First-principles data

DFT-r2SCAN run on orthorhombic InZr2B2 [#65] finished: interband contribution to ε2 at 0.5 eV = 17, interband contribution to ε2 at 0.75 eV = 19, interband contribution to ε2 at 1 eV = 20, interband contribution to ε2 at 1.25 eV = 20, interband contribution to ε2 at 1.5 eV = 20, interband contribution to ε2 at 2 eV = 24
DFT-r2SCAN run on orthorhombic Sn2AgPtSr2 [#26] finished: mean imaginary dielectric constant ε₂ due to interband transitions at wavelengths of 800 to 2500 nm = 27
DFT-r2SCAN run on tetragonal Ir5Rh2Fe [#139] finished: Fe spin moment magnitude (with SOC) = 3.18 Bohr magnetons
r2SCAN+rVV10 run on PbAcO2Br [I4mm] finished: G-modulus = 24.5 GPa, modulus of elasticity = 60.6 GPa, Poisson's coefficient ν = 0.24, theoretical density = 8.05 g/cm³, bulk modulus −V(∂P/∂V) = 30.8 GPa, universal elastic anisotropy (AU) = 1.7
DFT-r2SCAN run on hexagonal Pd3Mg2Sc3 [#193] finished: worst-axis ρ0λ = 18.5 ×10⁻¹⁶ Ω m²
DFT-r2SCAN run on tetragonal IrNi5 [#123] finished: average volume per atom = 11.3 Å3/atom
r2SCAN+rVV10 run on triclinic antimony trisulfide [#2] finished: bulk modulus K = 15 GPa [experiment: Sb2S3 (Pnma): bulk modulus 27.2 GPa (300 K, synchrotron powder XRD)]
DFT-r2SCAN run on monoclinic Au4Cu3Mg2 [#12] finished: electronic DOS at the Fermi energy = 0.25 per eV per atom